DFT results

According to PBEsol+D3(BJ), ordered Ga₀.₅In₀.₅P [P3m1] has a calculated smallest direct gap of 0.724 eV. Experimentally, Ga0.5In0.5P (alloy, F-43m) has a band gap of 1.9 eV (295 K).